DFT results

We ran PBE on AlB5N6 in P3m1 (-1% uniaxial strain along [1-100]) and found that its lattice constant a is 2.635 Å, its lattice constant c is 13.22 Å, its density is 3.428 g/cm³, its mean distance to the nearest neighbour is 1.581 Å, its shortest distance from Al to its first shell of neighbours is 1.738 Å and its longest distance from Al to its first shell of neighbours is 1.910 Å.
When ordered W₀.₇₅Mo₀.₂₅Si₂ in #10 (under biaxial strain of -1.5% in the (010) plane) is calculated with r²SCAN, the density of states within about 0.4 eV of the Fermi level is 0.089 states/eV per atom, the energy relative to the unstrained cell is 11.99 meV/atom and the mean in-plane stress, positive in tension is -9.791 GPa.
When InGaAlP₃ in #9 is calculated with LDA (remark: doubtful: it includes the strain energy of another functional's geometry), the energy relative to the Cm order with 71% unlike pairs is -0.986 meV/atom.
We ran GW (G₀W₀@PBE) on InScNAs in P3m1 and found that its computed smallest direct gap is 0.684 eV.
When half-Heusler ScPtSb is calculated with SevenNet-l3i5 (machine-learned potential), the longitudinal speed of sound in a polycrystal is 3.986 km/s, the transverse speed of sound in a polycrystal is 1.968 km/s and the elastic Debye temperature is 235.6 K.
When orthorhombic MgSiN₂ in #33 (under biaxial strain of +0.8% in the (001) plane) is calculated with PBE, the hole mass (harmonic mean over directions) is 1.422 m_e, the energy relative to the unstrained cell is 1.625 meV/atom and the mean in-plane stress, positive in tension is 3.050 GPa.
We ran PET-OMAD-S (machine-learned potential) on otavite (CdCO₃) in #167 (under biaxial strain of +0.75% in the (101̄0) plane) and found that its energy relative to the unstrained cell is 0.493 meV/atom and its mean in-plane stress, positive in tension is 0.941 GPa.
Measurements on unstrained MnPS1.5Se1.5 (alloy, layered rhombohedral, MnPSe3 type, R-3) find an ordered moment of 4.37 μB (for Mn, 15 K, neutron magnetic PDF). When Mn2P2S3Se3 in R3 (+1% biaxial strain in the (0001) plane) is calculated with r2SCAN+rVV10, the largest spin moment on one atom is 4.390 μB, the energy relative to the unstrained cell is 1.739 meV/atom and the mean in-plane stress, positive in tension is 1.267 GPa.
When WTaSeTe3 in P3m1 is calculated with rev-vdW-DF2, the formation energy is -0.3 eV/atom.
When Al2W3 in C2/m is calculated with PET-OMat-S (machine-learned potential), the volume is 16 Å³/atom.
When Bi₃InGa₂N₆ in #156 is calculated with optB88-vdW, the density of states within about 0.4 eV of the Fermi level is 0.235 states/eV per atom.
We ran PBEsol on CdCu₅O₆ in #8 and found that its volume is 12 Å³/atom.
When HfZrO4 in Pmmn (+2.25% shear strain between [100] and [001]) is calculated with PBEsol, the mean distance to the nearest neighbour is 2.065 Å, the shortest distance from Hf to its first shell of neighbours is 2.056 Å and the longest distance from Hf to its first shell of neighbours is 2.067 Å.
When Si₃GeSn₂ in #44 (under biaxial strain of -2% in the (001) plane) is calculated with MACE-MPA-0 (machine-learned potential), the volume is 25 Å³/atom.
We ran PBEsol on Al₂ZrO₅ in #63 (+3% equibiaxial strain in (001), other strain components zero) and found that its computed smallest direct gap is 4.676 eV.
When MoP in P-6m2 (-2.4% uniaxial strain along [0001], other dimensions held) is calculated with r²SCAN, the density of states within about 0.2 eV of the Fermi level is 0.392 states/eV per atom, the mean Fermi velocity is 6.179 10⁵ m/s, the energy relative to the unstrained cell is 13.94 meV/atom and the uniaxial stress, positive in tension is -13.04 GPa.
We ran Tersoff (force field) on ordered Ge₀.₂₅Si₀.₇₅ in #115 (+2% equibiaxial strain in (100), other strain components zero) and found that its lowest optical phonon at the zone centre (negative if imaginary) is 208.7 cm⁻¹.
When ZrTa2C3 in C2/m is calculated with LDA (remark: doubtful: it includes the strain energy of another functional's geometry), the energy relative to the P21/m order is 1.847 meV/atom.
We ran PBE on MnFeGe₂ in #4 (uniaxial strain ∥ [100]: -1.6%) and found that its net magnetic moment is 0.8 μB/atom.
We ran PW91 on ordered CdSe₀.₂₅Te₀.₇₅ in #8 and found that its mean electron effective mass is 0.05 m_e.
Experimentally, unstrained AlN (hexagonal, P63mc) has a static permittivity of 9.1. We ran PBE+D4 on wurtzite AlN in P63mc (+3.6% biaxial strain in the (0001) plane) and found that its static dielectric constant is 9.
We ran LAK on Mn6AgZnN2 in P4/mmm and found that its density of states within about 0.2 eV of the Fermi level is 0.360 states/eV per atom, its spin polarisation near the Fermi level is -10.15 % and its largest spin moment on one atom is 3.505 μB.
Experiment gives PbSnF4 (P4/nmm) a = 4.22, c = 11.415 Å (tetragonal). We ran r2SCAN+rVV10 on α-PbSnF₄ in #129 (remark: doubtful: two programs disagree under rev-vdW-DF2) and found that its lattice constant c is 10.21 Å.
When unstrained ZrO2 (P21/c) is measured, the volume is 11.72 Å³/atom (diffraction). We ran LDA on anatase-type ZrO₂ (uniaxial strain ∥ [001]: +3%) and found that its volume is 14 Å³/atom.
We ran HSE06@PBE on ordered ZnS₀.₆₂₅Se₀.₃₇₅ in #156 and found that its computed band gap is 2.5 eV.
When a 2D form of MgSnS₂ (uniaxial ε = +1% along the shortest lattice translation) is calculated with GLLB-SC (remark: doubtful), the mean electron effective mass is 0.31 m_e.
We ran PBEsol on Ti₂TaAl₃ in #47 and found that its lattice constant a is 2.810 Å, its lattice constant b is 4.056 Å, its lattice constant c is 8.397 Å, its density is 6.204 g/cm³, its mean distance to the nearest neighbour is 2.790 Å and its shortest distance from Ta to its first shell of neighbours is 2.790 Å.
We ran PBE on RhPd2 in C2/m (-2.25% uniaxial strain along [100], other dimensions held) and found that its computed band gap is 0.0 eV.
We ran r²SCAN on CdHgSeTe in #25 (remark: doubtful: it includes the strain energy of another functional's geometry) and found that its formation energy is -0.4 eV/atom.
When hexagonal diamond (C) (under biaxial strain of +2% in the (0001) plane) is calculated with PBEsol, the lowest optical phonon at the zone centre (negative if imaginary) is 507.6 cm⁻¹.
In experiments on Cu3VS4 (P-43m), the volume is 19.59 Å³/atom (diffraction). We ran PBE on sulvanite Cu₃VS₄ in #215 and found that its volume is 20 Å³/atom.
In experiments on unstrained ScPb2NbO6 (alloy, Pm-3m), the band gap is 3.2 eV (optical absorption edge). When ScPb₂NbO₆ in #38 (under biaxial strain of -1% in the (001) plane) is calculated with MS2, the computed smallest direct gap is 2.874 eV.